Simulation summary

crystal, space group, case, method, result, lab value
In2Ga3AlN6, Cm, +0.75% biaxial strain in the (100) plane, DFT-PBEsol, unit-cell parameter a 17.11 Å; lattice parameter b 3.301 Å; lattice constant c 5.715 Å; density ρ 6.000 g/cm³; mean NN distance 1.953 Å; shortest In nearest-neighbour distance 2.090 Å, -
monoclinic Hg6S2SeTe3, No. 8, -, DFT (LDA), unit-cell parameter a 16.17 Å; lattice parameter b 4.375 Å; lattice constant c 10.41 Å; density ρ 8.101 g/cm³; mean NN distance 2.616 Å; β angle of the conventional unit cell 105.7 °, -
monoclinic W2Mo2BP, No. 4, -, DFT-r2SCAN, unit-cell parameter a 5.533 Å; lattice parameter b 5.036 Å; lattice constant c 6.299 Å; density ρ 11.85 g/cm³; mean NN distance 2.281 Å; β angle of the conventional unit cell 106.1 °, -
orthorhombic TaNb3C2N2, No. 25, -, DFT-PBE, unit-cell parameter a 3.052 Å; lattice parameter b 5.456 Å; lattice constant c 5.262 Å; density ρ 9.698 g/cm³; mean NN distance 2.216 Å; shortest C nearest-neighbour distance 2.214 Å, -
rhombohedral gallium(II) sulfide (GaS), No. 166, -, PBE+D3(BJ), unit-cell parameter a 3.601 Å; lattice constant c 23.07 Å; density ρ 3.915 g/cm³; mean NN distance 2.344 Å; shortest interatomic distance involving Ga 2.344 Å, "a = 3.605, c = 23.45 Å (3-layer polytype, powder X-ray diffraction); GaS (P63/mmc): density = 3.86 g/cm³ (298 K)"
Co3Ni2Si10, I4/mmm, -1.6% biaxial strain in the (110) plane, DFT-PBE, unit-cell parameter a 3.808 Å; lattice constant c 26.48 Å; density ρ 4.978 g/cm³; mean NN distance 2.307 Å; shortest Co nearest-neighbour distance 2.293 Å; longest Co bond length in the first coordination shell 2.327 Å, -
cubic iron nickel indium silicide FeNi21InSi6, No. 216, -, DFT-PBE, unit-cell parameter a 11.14 Å, -
tungsten zirconium sulfide WZrS4, -, "sheet, uniaxial strain of +1% in the sheet plane, transverse to the shortest primitive vector", DFT-PBE, unit-cell parameter a 3.328 Å; lattice parameter b 5.983 Å; mean NN distance 2.461 Å; distance between the outermost atomic planes 3.194 Å; shortest S nearest-neighbour distance 2.441 Å; longest S bond length in the first coordination shell 2.637 Å, -
hexagonal Cr2Nb2C3Sn, No. 194, -, DFT-PBE, unit-cell parameter a 3.141 Å; lattice constant c 23.16 Å, -
tetragonal SnGe2S3, No. 123, -, DFT-r2SCAN, unit-cell parameter a 3.922 Å; lattice constant c 16.69 Å; density ρ 4.661 g/cm³; mean NN distance 2.690 Å, -
YSc2In2N5, Immm, +1.6% biaxial strain in the (001) plane, DFT-PBE, unit-cell parameter a 3.354 Å; lattice parameter b 4.783 Å; lattice constant c 16.34 Å; density ρ 6.063 g/cm³; mean NN distance 2.309 Å; shortest N nearest-neighbour distance 2.247 Å, -
4H-GaN, P63mc, started as P63mc, PBE+D3(BJ), unit-cell parameter a 3.139 Å; lattice constant c 10.37 Å; density ρ 6.282 g/cm³; mean NN distance 1.947 Å; shortest interatomic distance involving Ga 1.936 Å, "GaN (wurtzite, P63mc): density = 6.1 g/cm³ (300 K)"
MgZn3O4, I-42m, +0.75% biaxial strain in the (001) plane, DFT-PBE, unit-cell parameter a 4.655 Å; lattice constant c 9.137 Å; density ρ 4.771 g/cm³; mean NN distance 1.995 Å; shortest Zn nearest-neighbour distance 2.009 Å; longest Zn bond length in the first coordination shell 2.009 Å, -
rhombohedral magnesium indium gallium oxide Mg2InGa3O8, No. 166, -, DFT-PBEsol, unit-cell parameter a 5.976 Å; lattice constant c 15.00 Å; density ρ 5.377 g/cm³; mean NN distance 2.005 Å; shortest Ga nearest-neighbour distance 2.002 Å; longest Ga bond length in the first coordination shell 2.049 Å, -
WMoO6, Pmm2, -4.5% biaxial strain in the (001) plane, DFT-PBEsol, unit-cell parameter a 3.600 Å; lattice parameter b 7.161 Å; lattice constant c 4.248 Å; density ρ 5.697 g/cm³; mean NN distance 1.783 Å; shortest W nearest-neighbour distance 1.735 Å, -
BaNi2Hf2O8, R-3, -, PBE+U, unit-cell parameter a 5.134 Å; lattice constant c 25.96 Å, -
HfTa2Nb2N5, I4mm, -0.8% biaxial strain in the (001) plane, DFT-PBEsol, unit-cell parameter a 3.072 Å; lattice constant c 22.40 Å; density ρ 12.51 g/cm³; mean NN distance 2.173 Å; shortest Nb nearest-neighbour distance 2.179 Å; longest Nb bond length in the first coordination shell 2.387 Å, -
orthorhombic bismuth selenide, -, -, PBE+D3(BJ), unit-cell parameter a 11.66 Å; lattice parameter b 4.120 Å; lattice constant c 11.43 Å; density ρ 7.921 g/cm³; mean NN distance 2.812 Å, "a = 11.83, b = 4.09, c = 11.62 Å (diffraction, on the paper's own axes); Bi2Se3 (R-3m): density = 7.51 g/cm³ (298 K)"
monoclinic Ag2ZnC4N4S4, No. 15, +0.75% strain applied along the [100] axis, DFT-PBEsol, unit-cell parameter a 19.62 Å; lattice parameter b 7.742 Å; lattice constant c 7.961 Å; density ρ 2.832 g/cm³; mean NN distance 1.527 Å; shortest C nearest-neighbour distance 1.176 Å, -
Mo2SeTe3, -, "sheet, uniaxial strain of +0.5% in the sheet plane, transverse to the shortest primitive vector", DFT-PBEsol, unit-cell parameter a 3.425 Å; lattice parameter b 5.961 Å; mean NN distance 2.612 Å; distance between the outermost atomic planes 3.671 Å; shortest Se nearest-neighbour distance 2.525 Å; longest Se bond length in the first coordination shell 2.531 Å, -
orthorhombic InAlPSb, No. 25, -, DFT-PBEsol, unit-cell parameter a 5.236 Å; lattice parameter b 5.239 Å; lattice constant c 3.153 Å; density ρ 5.654 g/cm³; mean NN distance 2.697 Å, -
monoclinic titanium niobium nickel silicide Ti5Nb2NiSi8, No. 6, biaxially strained by +2% in the (001) plane, DFT-PBEsol, unit-cell parameter a 5.012 Å; lattice parameter b 3.676 Å; lattice constant c 12.85 Å; density ρ 4.988 g/cm³; mean NN distance 2.449 Å; shortest Nb nearest-neighbour distance 2.531 Å, -
orthorhombic hafnium niobium nitride HfNb4N5, No. 71, at a pressure of 4 GPa, DFT-PBE, unit-cell parameter a 3.113 Å; lattice parameter b 4.383 Å; lattice constant c 15.98 Å; density ρ 9.450 g/cm³; mean NN distance 2.193 Å; Nb-site bond length averaged over the 6 nearest neighbours 2.229 Å, -
DyVSb3, Pbcm, -, DFT-PBE, unit-cell parameter a 12.79 Å; lattice parameter b 6.271 Å; lattice constant c 5.996 Å, -